Computed values

GGA-PBEsol run on CdCrSe2 in R3m, no. 160 finished: average volume per atom = 25.6 Å3/atom
GW (G₀W₀@PBE) run on ordered Sc0.75In0.25N in Cmmm, no. 65, +2% [001] uniaxial strain, lateral dimensions fixed finished: calculated min. direct gap = 1.662 eV
MACE-MPA-0 (machine-learned potential) run on ordered Ga0.2Al0.8P in Imm2, no. 44 finished: G_VRH = 43.60 GPa, E_Hill = 113.0 GPa, ν (Hill average) = 0.296, empirical-model Hv = 6.584 GPa, longitudinal wave speed c_L in a polycrystal = 7.521 km s⁻¹, transverse acoustic velocity v_T in polycrystalline form = 4.047 km s⁻¹
CHGNet 0.3.0 (machine-learned potential) run on Ba2ZrTiO6 in Fm-3m, -1.5% uniaxial strain along [111] finished: strain energy = 1.839 meV/atom, uniaxial stress (tension positive) = -2.727 GPa
GGA-PBEsol run on HfZr2N3 in P-3m1, no. 164, -2% biaxial strain parallel to (0001) finished: (0001) out-of-plane strain = 1.702 %
GGA-PBE run on SnPbSeTe in Pmn2_1, no. 31, under 3 GPa (remark: doubtful: the gap is so narrow that the bands may be inverted) finished: hole effective mass m_h* harmonically averaged over directions = 0.205 m0
GGA-PBEsol run on ordered W0.25Mo0.75N in P2/m, no. 10 finished: formation energy = -0.55 eV atom⁻¹
PBE+D3(BJ) run on AlBP2 in Amm2, no. 38 finished: ρ_calc = 2.293 g/cc, average nearest-neighbour interatomic distance = 1.989 Å, unit-cell parameter a = 6.551 Å, b lattice parameter = 3.467 Å, c = 19.08 Å, d_avg (P site to first-shell neighbours) = 1.985 Å
GGA-PBEsol run on tausonite (strontium titanium oxide), ε_biax = +1.5% in the (111) plane, all other strains zero finished: lowest zone-center optical phonon frequency (negative if imaginary) = -141.1 1/cm, orientationally averaged electronic relative permittivity ε_r,∞ = 6.418 [experiment: unstrained SrTiO3 (Pm-3m): electronic permittivity = 6.2 (square of refractive index)]
r2SCANh run on Cs2TiCl6 in Fm-3m finished: calculated electronic band gap = 3.41 eV [experiment: Cs2TiCl6 (Fm-3m): optical gap = 2.54 eV (film, optical absorption onset)]
r²SCAN run on NbNi4 in I4/m, no. 87 (remark: doubtful: it includes the strain energy of another functional's geometry) finished: formation energy = -0.15 eV atom⁻¹
r²SCAN run on Ti2NbCN2 in P-3m1, no. 164, -4.5% biaxial strain parallel to (0001) (remark: doubtful: the k-mesh, or the interpolation on it, may be too coarse) finished: DOS within ~0.2 eV of E_F = 0.359 states/eV per atom
rev-vdW-DF2 run on Ge2AsF in Pmn2_1, no. 31 finished: formation energy = -0.66 eV atom⁻¹
r²SCAN run on CuAl5 in P-3m1, no. 164, -3% [0001] uniaxial strain finished: DOS within ~0.4 eV of E_F = 0.332 states/eV per atom, strain energy = 4.255 meV/atom, uniaxial stress (tension positive) = -1.919 GPa
GGA-PBEsol run on rhombohedral aluminium carbide in R-3m, no. 166 finished: static dielectric constant κ = 17.2
PBE+U run on NiSnNb2O8 in C2/m, no. 12, +1% biaxial strain parallel to (001) (remark: doubtful) finished: hole effective mass m_h* harmonically averaged over directions = 1.496 m0
GGA-PBE run on InPS3 in Immm, no. 71 (remark: without LO-TO splitting) finished: ω_max(Γ) = 618 1/cm
LDA run on InAlNSb in R3m, no. 160, +2% biaxial strain parallel to (0001) finished: DOS within ~0.2 eV of E_F = 0.233 states/eV per atom, mean in-plane normal stress in the tension-positive convention = 2.398 GPa
r²SCAN run on Cu2ZnGeTe4 in I-42m, no. 121, -1% biaxial strain parallel to (100) finished: average volume per atom = 27.0 Å3/atom
GGA-PBE run on LiZnAsO4 in I-4, no. 82 finished: ρ_calc = 3.720 g/cc, average nearest-neighbour interatomic distance = 1.807 Å, unit-cell parameter a = 4.877 Å, c = 7.929 Å, average distance from the Zn site to its 4 nearest neighbors = 1.999 Å
PBE+D3(BJ) run on LiCaHGeO4 in P2_1, no. 4 (remark: doubtful: it includes the strain energy of another functional's geometry) finished: formation energy = -2.11 eV atom⁻¹
GGA-PBEsol run on ordered Sc0.5In0.5N in R-3m, no. 166 finished: average volume per atom = 12.0 Å3/atom
GGA-PBEsol run on Fe3Co3Zn2C2 in P4mm, no. 99, +2% biaxial strain parallel to (001) finished: DOS within ~0.2 eV of E_F = 0.790 states/eV per atom, spin polarization near E_F = -68.50 %, maximum spin magnetic moment on a single atom = 1.521 μ_B, strain energy = 13.12 meV/atom, mean in-plane normal stress in the tension-positive convention = 9.694 GPa
GGA-PBE run on CaMnSO2 in P4/mmm, at 2 GPa finished: magnetization M = 0.00 μ_B/atom
r²SCAN run on tetragonal strontium stannate in I4/mcm, no. 140 finished: average volume per atom = 13.3 Å3/atom [experiment: SrSnO3 (Pnma): volume = 13.13 Å³/atom (diffraction)]
LDA run on ordered Zn0.8Hg0.2Te in Imm2, no. 44 (remark: without LO-TO splitting) finished: ω_max(Γ) = 197 1/cm
r²SCAN run on calcium fluoride in Fm-3m, no. 225 finished: average volume per atom = 13.5 Å3/atom [experiment: volume = 13.58 Å³/atom (diffraction)]
HSE06@PBE run on wurtzite gallium(III) arsenide in P6_3mc, no. 186 finished: calculated electronic band gap = 1.24 eV [experiment: GaAs (F-43m): band gap = 1.35 eV (direct)]
PET-OMat-S (machine-learned potential) run on CaHfMn4Si4 in C2/m, no. 12 finished: bulk elastic modulus = 134 GPa
GGA-PBEsol run on CsLuF4 in R-3m, no. 166, same cell size and shape as RbLuF4 (remark: doubtful) finished: average nearest-neighbour interatomic distance = 2.240 Å
GGA-PBEsol run on Na2PtZn in P4/mmm, no. 123 finished: formation energy = 0.08 eV atom⁻¹
optB88-vdW run on ordered RbCl0.6Br0.4 in Immm, no. 71, ε_biax = +1% in the (001) plane, all other strains zero (remark: doubtful) finished: hole effective mass m_h* harmonically averaged over directions = 1.998 m0